With PET-OMat-S (machine-learned potential), we obtain for trigonal AlGa2ScN4 (P3m1) an average volume per atom of 12.2 Å3/atom.
With GFN1-xTB (tight binding), we obtain for hexagonal diamond (carbon) an average volume per atom of 5.6 Å3/atom. Measurements on it find a volume of 5.56 Å³/atom (diffraction).
With WC, we obtain for orthorhombic ZnCdSiO4 (Imma) an average volume per atom of 11.0 Å3/atom.
With PET-OMAD-S+D3(BJ) (machine-learned potential), we obtain for hexagonal SnSiO4 (P6_3) (pressure: 12 GPa) an average volume per atom of 15.3 Å3/atom.
With PET-OMat-S (machine-learned potential), we obtain for tetragonal InAl (P4/mmm) (under uniaxial strain of +1.5% in the [001] direction) (remark: doubtful: it relaxed to a cell whose proportions differ from the given one's by over 8%) an average volume per atom of 22.2 Å3/atom.
With PBEsol, we obtain for monoclinic CuNi2Co (C2/m) (+1% (001) biaxial strain) an average volume per atom of 10.7 Å3/atom.
Calculations on monoclinic BiAlCo2 (P2_1) with PBE yield an average volume per atom of 15.2 Å3/atom.
Calculations on elpasolite dipotassium sodium hexafluoroaluminate (-2.25% (111) biaxial strain) with LDA yield an average volume per atom of 12.0 Å3/atom. In the lab, unstrained K2NaAlF6 (Fm-3m) shows a volume of 13.36 Å³/atom (diffraction).
Calculations on CaCu5-type Co5La (P6/mmm) with PBEsol yield an average volume per atom of 13.8 Å3/atom. In the lab, Co5La (P6/mmm) shows a volume of 14.96 Å³/atom (diffraction).
With PBE, we obtain for tetragonal tantalum arsenide (I4_1md) (-2.25% (001) biaxial strain) an average volume per atom of 17.3 Å3/atom.
Calculations on monoclinic BiCo2CuO4 (C2/m) (pressure: 10 GPa) with PBEsol yield an average volume per atom of 10.6 Å3/atom.
Calculations on CsCl-type IrLu with PET-OMat-S (machine-learned potential) yield an average volume per atom of 18.9 Å3/atom. When it is measured, the volume is 18.50 Å³/atom (diffraction).
With PBE, we obtain for rhombohedral CSi3 (R3) an average volume per atom of 14.9 Å3/atom.
With PBE+U, we obtain for rhombohedral SnMn3Rb2F12 (R-3m) an average volume per atom of 18.7 Å3/atom.
Calculations on orthorhombic Sb2WO6 (Aea2) (+4.5% (010) biaxial strain) with PBEsol yield an average volume per atom of 14.0 Å3/atom. Experiment gives unstrained Sb2WO6 (P-1) a volume of 14.04 Å³/atom (295 K, diffraction).
Calculations on orthorhombic PdCoFe2B2 (Pma2) with PBEsol yield an average volume per atom of 9.4 Å3/atom.
Calculations on Y3Sc2Al2N7 (R3m) (-1% biaxial strain in the (0001) plane) with PET-OMat-S (machine-learned potential) yield an average volume per atom of 11.8 Å3/atom.
Calculations on monoclinic Pt3IrGe4 (Pm) with PBE yield an average volume per atom of 16.7 Å3/atom.
With rev-vdW-DF2, we obtain for hexagonal VWSe4 (P-6m2) an average volume per atom of 20.3 Å3/atom.
With PET-OMAD-S+D3(BJ) (machine-learned potential), we obtain for monoclinic GaCuCl4 (P2/m) an average volume per atom of 19.5 Å3/atom. Experiment gives GaCuCl4 (P-42c) a volume of 24.90 Å³/atom (288 K, diffraction).
Calculations on hexagonal Zn3Cs2N2Se (P6/mmm) (pressure: 3 GPa) with LDA yield an average volume per atom of 25.2 Å3/atom.
Calculations on orthorhombic SnHf2GeO8 (Cmmm) with MACE-MPA-0 (machine-learned potential) yield an average volume per atom of 11.9 Å3/atom.
Calculations on rhombohedral In2CO (R-3m) with PBE yield an average volume per atom of 14.0 Å3/atom.
Calculations on rhombohedral WLuAs3 (R-3c) (pressure: 2 GPa) with PBEsol yield an average volume per atom of 20.3 Å3/atom.
With LDA, we obtain for Al (Fm-3m) (at 9 GPa) an average volume per atom of 14.5 Å3/atom. In experiments on Al (Fm-3m) at ambient pressure, the volume is 16.60 Å³/atom (diffraction).
With PBE, we obtain for HfWN2 (P-6) (+1.6% biaxial strain in the (0001) plane) an average volume per atom of 11.9 Å3/atom.
With r2SCAN+rVV10, we obtain for GeBi2Te4 (R3m) (+1.5% biaxial strain in the (0001) plane) an average volume per atom of 33.0 Å3/atom. When unstrained GeBi2Te4 (R-3m) is measured, the volume is 29.61 Å³/atom (diffraction).
Calculations on HfZrTiTe6 (P3m1) (-1.5% biaxial strain in the (0001) plane) with optB88-vdW yield an average volume per atom of 30.0 Å3/atom.
Calculations on purple plague (AuAl2) (Fm-3m) (under uniaxial strain of +1% in the [111] direction) with r²SCAN yield an average volume per atom of 18.2 Å3/atom. In the lab, unstrained AuAl2 (Fm-3m) shows a volume of 18.00 Å³/atom (diffraction).
Calculations on cubic VBe3O4 (Pm-3m) with PBEsol yield an average volume per atom of 7.3 Å3/atom.
Calculations on Hf3W3Ga2 (R32) with PBE yield an average volume per atom of 17.9 Å3/atom.
With PBEsol, we obtain for CdZnSe2 (R3m) (+1% biaxial strain in the (0001) plane) an average volume per atom of 25.5 Å3/atom.